We ran PBEsol on a sheet of SnTeS4 and found that its electron affinity is 5.18 eV.

When the neutral Pt_Se defect (site 1 of 4) in Pt₃Se₈Sn [P3̄m1, No. 164] (36-atom cell, from the pure elements) is calculated with rVV10, the formation energy E_f is 0.99 eV.

When NiAg2Zn5 [I4/mmm] is calculated with MACE-MPA-0 (machine-learned potential) (remark: doubtful: it relaxed to a cell whose proportions differ from the given one's by over 8%), the C44 is 48.73 GPa, the ν (Hill average) is 0.344, the isotropic aggregate VP is 3.972 km s⁻¹, the polycrystalline transverse sound velocity is 1.935 km s⁻¹ and the elastic Debye temperature θD is 264.5 K.

When a (110)-oriented BiGaZn surface [F4̄3m, No. 216] (18.6 Å film) is calculated with r²SCAN (remark: doubtful: so small a gap may close between the k-points), the calculated bandgap energy is 0.08 eV.

We ran r²SCAN on a (101̄1)-oriented omega-phase titanium surface (6.8 Å film) and found that its DOS within ~0.2 eV of EF is 1.629 states/eV per atom.

When a (112̄0)-oriented surface of PbSe (lead(II) selenide) [P6₃/mmc, No. 194] (8.4 Å film) is calculated with mTASK, the ionisation energy is 4.46 eV.

When the Ga_Au defect in AuH₃Ti₃ [Pm3̄n, No. 223] (1 in 4) is calculated with SG4, the DOS within ~0.4 eV of EF is 0.574 states/eV per atom.

When CaWO₄ (calcium tungsten oxide) [C2/c, No. 15] is calculated with DD-r²SCANH, the calculated largest energy gap near the Fermi level is 6.703 eV and the calculated occupied-unoccupied gap is 6.703 eV.

We ran SOGGA11 on a vanadium substitutional on zirconium (site 1 of 3) in Al₂MoN₂Zr₃ [P3m1, No. 156] (1 in 12) and found that its DOS within ~0.4 eV of EF is 0.496 states/eV per atom.

We ran r²SCAN+rVV10 on the Cd_Al defect in AlC₂O₆Rb [R3̄, No. 148] (1 in 4) and found that its substitutional energy is 7.01 eV.

We ran HSE06 on the As_N defect (site 3 of 3) in GaMg₂N₄P [Pmn2₁, No. 31] (1 in 16) (remark: doubtful: it includes the strain energy of another functional's geometry) and found that its substitutional energy is 2.71 eV.

When the Na_Ta defect in AlCo₂Ta [Fm3̄m, No. 225] (1 in 8) is calculated with r²SCAN+rVV10, the DOS within ~0.4 eV of EF is 0.305 states/eV per atom, the electron spin polarization in an energy window around EF is 78.87 %, the net spin magnetization integrated over the cell is 12 μB and the maximum spin magnetic moment on a single atom is 1.025 μB.

When a (001) slab of Rh₃Ti₂ (about 8 Å thick, with Co for the outermost Rh) is calculated with PBEsol, the magnetic moment is 0.17 μB per atom.

When a (101̄0)-oriented CdGa₂HfO₆ surface [P3̄m1, No. 164] (5.9 Å film) is calculated with HSEsol, the calculated bandgap energy is 3.06 eV.

We ran MEAM (force field) on the (110) surface of MnFe2Ni2 [P4/mmm] (5.2 Å film) and found that its surface energy γ is 2.01 J/m².

When the Sr_Rb defect in Ag₂HfRb₂S₄ [C222, No. 21] (1 in 8) is calculated with HSE06 (remark: doubtful: this method may have relaxed the cell to another structure than the given one), the calculated largest energy gap near the Fermi level is 2.447 eV.

We ran HSE06 on a (110)-oriented L21 CuNi₂Sb surface (6.3 Å film) (remark: doubtful: it includes the strain energy of another functional's geometry) and found that its surface energy γ is 1.20 J/m².

We ran HSE06 on a (010)-oriented CoNi₂Te₂ surface [Ibam, No. 72] (5.2 Å film) and found that its DOS within ~0.2 eV of EF is 0.610 states/eV per atom.

When the Sn_Ti defect in orthorhombic lanthanum titanium trioxide [Pnma, No. 62] (1 in 8) is calculated with r²SCAN+D3(BJ) (remark: doubtful: the cells may be in different spin or electronic states, so their differences needn't come from the stated change), the DOS within ~0.4 eV of EF is 0.501 states/eV per atom.

We ran vdW-DF2 on the neutral V_In defect (site 2 of 2) in ordered In₀.₆₂₅Ga₀.₃₇₅Te [I4/mmm, No. 139] (32-atom cell) and found that its DOS within ~0.4 eV of EF is 0.410 states/eV per atom.

We ran MACE-MPA-0 (machine-learned potential) on the neutral Mo_Te defect in ordered MoSe₁.₅Te₀.₅ [R3m, No. 160] (24-atom cell, from the pure elements) (remark: doubtful: it includes the strain energy of another functional's geometry) and found that its formation energy E_f is 3.03 eV.

We ran r²SCAN on a (101̄0)-oriented InTi₅ surface [P6̄2m, No. 189] (13.1 Å film) and found that its average distance from each atom to its closest neighbor is 2.799 Å, its distance between the top and bottom atomic planes of the slab is 11.49 Å and its minimum interatomic distance is 2.718 Å.

We ran PET-OMat-S (machine-learned potential) on MgNi5 [Cmmm] (remark: without LO-TO splitting) and found that its highest Γ-point phonon frequency is 353 1/cm.

We ran r²SCAN+rVV10 on AlCo₃Zr₂ [P6₃/mmc, No. 194] and found that its average volume per atom is 14.0 Å^3/atom.

When Ta3Nb5C6Si2 [P3m1] is calculated with PET-OMAD-S (machine-learned potential), the heat of formation is -0.65 eV per atom.

When TiZn₃ [P6₃/mmc, No. 194] is calculated with PET-OMAD-S (machine-learned potential), the average volume per atom is 14.1 Å^3/atom. Experiment gives TiZn3 (Pm-3m) a volume of 15.20 Å³/atom (diffraction).

When a (100)-oriented ordered GaAs₀.₅Sb₀.₅ surface [P2₁, No. 4] (11.4 Å film) is calculated with HISS+SOC, the DOS within ~0.2 eV of EF is 0.165 states/eV per atom.

When a (101)-oriented Ga₂Nb₂Ti surface [P4/mbm, No. 127] (12.4 Å film) is calculated with r²SCAN+SOC, the DOS within ~0.2 eV of EF is 0.714 states/eV per atom.

When a (100)-oriented Ba₂Cl₆Sr surface [Immm, No. 71] (10.1 Å film) is calculated with HSE06, the ionisation energy is 7.12 eV.

When C₂SSeTi₄ [P6̄m2, No. 187] is calculated with LDA, the DOS within ~0.4 eV of EF is 0.320 states/eV per atom.

When BaMgCu2Si2 [P-3m1] is calculated with r²SCAN+SOC (remark: doubtful: it includes the strain energy of another functional's geometry), the heat of formation is -0.29 eV per atom.

When the Mn_Co defect in gamma′-Co₃Ta (1 in 24) is calculated with PBEsol, the substitutional energy is 0.46 eV.